DFT results

Within DFT (PBEsol), Ga4N3P [Amm2, No. 38] is found to have a volume of 13.4 Å³ per atom.

Mg5PrY2 intermetallic [I4/mmm, No. 139] (under 4.5 GPa pressure) was studied in DFT (PBEsol), where its volume equals 23.4 Å³ per atom.

As measured, YTiGe (I4/mmm) has a volume of 20.85 Å³/atom (diffraction). Within DFT (r2SCAN), YTiGe [I4/mmm] is found to have a volume of 21.2 Å³ per atom.

Within DFT (PBEsol), Al3B3N3SbP2 [P31m] is found to have a volume of 12.3 Å³ per atom.

When V3Pt (Pm-3n) is measured, the volume is 13.95 Å³/atom (diffraction). Cr3Si-type V3Pt was studied in PET-OMat-S (machine-learned potential), where its volume equals 13.9 Å³ per atom.

Within DFT (r2SCAN), manganese cobalt germanide (MnCoGe) [P63/mmc, No. 194] (-0.75% [11-20] uniaxial strain) (remark: doubtful) is found to have a volume of 12.7 Å³ per atom.

calcium hafnium molybdenum oxide (Ca3HfMoO7) [I4mm, No. 107] was studied in MACE-MPA-0 (machine-learned potential), where its volume equals 13.8 Å³ per atom.

Within DFT (PBEsol), Mg2HgZn2S5 [I-4m2] is found to have a volume of 21.7 Å³ per atom.

Within DFT (PBEsol), hafnium boride (Hf2B3) [Cmcm, No. 63] is found to have a volume of 10.9 Å³ per atom.

Within DFT (PBEsol), KLaSn2O6 [P4/mmm] is found to have a volume of 13.4 Å³ per atom.

Within Stillinger-Weber (force field), CdHg2S2Se [R3m, No. 160] is found to have a volume of 25.9 Å³ per atom.

Within hybrid DFT (HSE06), Mo3Co2Cu3 [R32] (remark: doubtful: a missing or small moment may come from starting with too little spin, or none) is found to have a volume of 12.9 Å³ per atom.

Mg7Se5Te2 [R3m] (-1% uniaxial strain along [11-20]) was studied in DFT (PBEsol), where its volume equals 28.0 Å³ per atom.

Within MEAM (force field), CrMn2Co intermetallic [Fm-3m, No. 225] is found to have a volume of 11.8 Å³ per atom.

Within HSE06+D3(BJ), ZrTeFI [R3m] is found to have a volume of 23.6 Å³ per atom.

Within MACE-MPA-0 (machine-learned potential), Mg5Y intermetallic [P4/mmm, No. 123] is found to have a volume of 24.5 Å³ per atom.